First-principles data

With optB88-vdW, we obtain for rhombohedral C5NbTa4 (R-3m) (+3% biaxial strain parallel to (0001), zero out-of-plane strain) a density of states within about 0.2 eV of the Fermi level of 0.374 states/eV per atom.
With PET-OMat-S (machine-learned potential), we obtain for LiMnVF6 (P42nm) (-0.75% biaxial strain in the (110) plane) an energy relative to the unstrained cell of 0.648 meV/atom and a mean in-plane stress, positive in tension of -1.163 GPa.
Calculations on rhombohedral Hg2Mg3S4Se (R3m) (under biaxial strain of +2% in the (0001) plane) with SevenNet-0 (machine-learned potential) yield an energy relative to the unstrained cell of 4.509 meV/atom and a mean in-plane stress, positive in tension of 1.387 GPa.
With LDA, we obtain for tetragonal La2O6RuV (P4/mmm) (under an applied pressure of 7.5 GPa) (remark: doubtful) a net moment of 0.09 μB per atom.
With SevenNet-0 (machine-learned potential), we obtain for Ni4GeSi3 (Pmc21) an energy of formation of -0.46 eV per atom.
With PBE, we obtain for CoPd (R-3m) (+0.75% uniaxial strain along [0001]) a net moment of 1.08 μB per atom. When unstrained CoPd (alloy, Fm-3m) is measured, the saturation moment per atom is 1.165 μB (magnetic induction).
Calculations on In2GaAlSe6 (P-6m2) with vdW-DF-C09 yield a volume of 24.8 Å³ per atom.
With PBEsol, we obtain for berlinite (aluminium orthophosphate) (P3_121) (uniaxial strain ∥ [11-20]: -1.5%) a volume of 13.1 Å³ per atom. When unstrained AlPO4 (P3121) is measured, the volume is 12.86 Å³/atom (diffraction).
With PET-OMat-S (machine-learned potential), we obtain for rhombohedral AlCr2NbSe6 (R3) (+1.5% biaxial strain parallel to (0001), zero out-of-plane strain) an energy relative to the unstrained cell of 3.892 meV/atom and a mean in-plane stress, positive in tension of 1.904 GPa.
Calculations on tetragonal CoNiRu2Si8 (P4mm) with r²SCAN yield a calculated band gap of 0.00 eV.
With r²SCAN, we obtain for rock-salt indium monoantimonide a calculated band gap of 0.00 eV. Experiment gives InSb (zincblende, F-43m) a band gap of 0.17 eV (300 K).
Calculations on a sheet of Mg2SnBr6 (-3% biaxial strain in its plane) with PBE yield a mean distance to the nearest neighbour of 2.716 Å, a height between the outermost atoms of 3.441 Å, a shortest distance from Br to its first shell of neighbours of 2.671 Å and a longest distance from Br to its first shell of neighbours of 2.973 Å.
With PBEsol, we obtain for Ga5P4As (Cm) an energy of formation of -0.38 eV per atom.
Calculations on Pd2Ni2GeSi (P-6m2) with MACE-MPA-0 (machine-learned potential) yield a lowest optical phonon at the zone centre (negative if imaginary) of -80.84 cm⁻¹.
Calculations on orthorhombic O6Si2Sn (C222) (under an applied pressure of 2 GPa) with PBE yield a volume of 16.0 Å³ per atom.
With LAK, we obtain for monoclinic titanium orthosilicate (C2) (remark: doubtful: it includes the strain energy of another functional's geometry) an energy of formation of -3.13 eV per atom.
With PET-MAD-S 1.6 (machine-learned potential), we obtain for GaSb (F-43m) (on the lattice of InSb) a bulk modulus of 24 GPa. Measurements on unstrained GaSb (zincblende, F-43m) find a bulk modulus of 56.3 GPa.
Calculations on rhombohedral magnesium tin nitride (R3m) with PW91 yield an energy of formation of -0.37 eV per atom.
Calculations on Nb2O5 (Pmm2) with PBEsol yield a volume of 12.3 Å³ per atom. Experiment gives Nb2O5 (C2/c) a volume of 11.91 Å³/atom (diffraction).
With rVV10, we obtain for hexagonal BrPRu (P-6m2) (under an applied pressure of 1 GPa) a net moment of 0.60 μB per atom.
Calculations on tetragonal F6KMg2Rb (P4/mmm) (under biaxial strain of -1.6% in the (001) plane) with PBEsol yield a calculated smallest direct gap of 7.545 eV.
Calculations on a sheet of Li4OI2 (+0.75% biaxial strain in its plane) with PW91 yield a calculated band gap of 4.44 eV.
With PBEsol, we obtain for cubic Ba2O6SnTi (Fm-3m) (under an applied pressure of 8 GPa) a calculated band gap of 3.20 eV.
Calculations on orthorhombic GeO2Zn (Cmc2_1) with HSE06@PBE yield a calculated smallest direct gap of 3.023 eV.
Calculations on monoclinic Cr2O15Sr3Ti4 (C2) with PBE+U yield a net moment of 0.17 μB per atom.
With r²SCAN, we obtain for CrPtTe4 (P2/m) (remark: doubtful: it includes the strain energy of another functional's geometry) an energy of formation of -0.39 eV per atom.
With PBEsol, we obtain for rhombohedral NiO3Sc (R3) (remark: doubtful: the cells may be in different spin or electronic states, so their differences needn't come from the stated change) a volume of 10.2 Å³ per atom.
With PBE, we obtain for orthorhombic B2Fe2MnNi (Fmm2) an energy of formation of -0.29 eV per atom.
Calculations on hexagonal BaBiLi (P-6m2) with PW91 yield a hole mass (harmonic mean over directions) of 0.096 m_e.
With PBE, we obtain for monoclinic Li3Ni2O6Sb (C2/m) (C2/m ordered phase, 67% dissimilar pairs) a net moment of 0.33 μB per atom.
With r2SCAN+D3(BJ), we obtain for zinc-blende gallium mononitride an energy relative to the wurtzite structure of 8.72 meV/atom.
Calculations on orthorhombic AuLa (Cmcm) (under biaxial strain of -1% in the (001) plane) with r²SCAN yield a longest distance from La to its first shell of neighbours of 3.217 Å and a strain normal to the (001) plane of 1.206 %.